Simulation summary

Compound  Space group  Case  Method  Remark  Result  observed
BiInO4  P-421m  -  r2SCAN  -  density 8.01 g/cm³; energy above competing phases 28 meV/atom; cohesive energy 3.97 eV/atom  -
(211)-oriented Pt3In3Ge4 surface  Im-3m  -  r2SCAN  -  surface energy 0.7 J/m²  -
Mg2NiZn2Ge  C2/m  -  HSE06  -  net moment 0.0 μB per atom  -
GaB3As4  I-42m  (102) surface  r²SCAN+rVV10  -  surface energy 1.2 J/m²  -
Li2BiAsS4  P21  (010) surface  r²SCAN+D4  -  surface energy 0.3 J/m²  -
PrCdPSe  P3m1  -  r2SCAN  -  electronic permittivity by r2SCAN 9.17  -
K24Mo11O45  Pm  -  HSE06  -  calculated band gap 2.2 eV  -
BiRhWO6  P3  -  r2SCAN  -  calculated band gap 1.5 eV  -
Sm3RhTe2  C2/m  -  r2SCAN  -  density 7.66 g/cm³; energy above competing phases 30 meV/atom; states at Fermi level 0.58 per eV per atom  -
Pd3Au3Zn2Ga2Al2  P-3m1  -  revTPSS  -  volume 15 Å³ per atom  -
(211)-oriented Sc4NiPd3 surface  Im-3m  non-spin-polarized  r2SCAN  -  surface energy 1.4 J/m²  -
SrCaTiO4  P4/nmm  -  r2SCAN  -  energy of formation -3.4 eV per atom  -
LiAg4F5  I4  (001) surface  r2SCAN  -  surface energy 0.4 J/m²  -
Sr3SnSeS3  R3m  neutral S-site vacancy  r2SCAN  -  change of the net moment by a vacancy 0.00 μB  -
Zr5AgIn2  I4/mcm  (411) surface  r2SCAN  -  surface energy 1.6 J/m²  -
KBaPdTaO6  F-43m  -  r²SCAN+rVV10  -  density 7.35 g/cm³; energy above competing phases 58 meV/atom; cohesive energy 5.60 eV/atom  -
TiTa3S6  P6_322  -  r2SCAN  -  volume 18 Å³ per atom  -
Mn8Ru6Si4Bi5  Cmmm  -  r2SCAN  -  energy of formation -0.1 eV per atom  -
FeB-type LaSi  -  -  r2SCAN  -  largest atomic moment 0.08 μB; magnetisation 0.00 T; size of the spin polarisation at Fermi level 0.00 %; lead of parallel spins over the best other order -8 meV per magnetic atom  -
BeSi4O9  Ccc2  -  r2SCAN  -  energy above competing phases 34 meV/atom  -
Hf2TaNbC4  R-3m  -  PBEsol  -  shear modulus 214 GPa; Young's modulus 517 GPa  -
RbTmHfSe4  P-1  -  HSE06  4f levels left out  calculated band gap 2.2 eV  -
TaRu2  Immm  -  r2SCAN  -  calculated band gap 0.0 eV  -
GeV2F12  R-3  -  r²SCAN+U+rVV10  -  barrier to sliding 1.39 meV/Å²  -
GaSn2Bi  I-42d  -  r²SCAN+rVV10  -  shear modulus 21 GPa; Young's modulus 55 GPa  -
VMoO5  Pnma  -  r²SCAN+U  -  largest atomic moment 0.71 μB; magnetisation 0.00 T; lead of parallel spins over the best other order -2 meV per magnetic atom  VMoO5 (P4/n): ordered moment = 0.41 μB (for V, 2 K, neutron powder diffraction)
(11-1)-oriented Zr6RuO surface  P-1  -  r2SCAN  -  work function 4.0 eV  -
Rb2Ba3Si4Te4O24  R-3  -  r²SCAN+rVV10  -  net moment 0.0 μB per atom  -
Ag3Nb4O12  P-1  -  r2SCAN  -  shear modulus 26 GPa; Young's modulus 71 GPa  -
CuMg2InTe4  I-42m  -  r2SCAN  -  net moment 0.0 μB per atom  -
BaSrTa2O7  Immm  -  HSE06  -  calculated least direct gap 4.23 eV; calculated band gap with spin-orbit coupling 3.75 eV; density 7.32 g/cm³; energy above competing phases -16 meV/atom  -
(112)-oriented Ge2Se3S surface  I4_1/acd  -  r²SCAN+rVV10  -  semilocal ionisation energy 5.98 eV; semilocal electron affinity 4.35 eV  -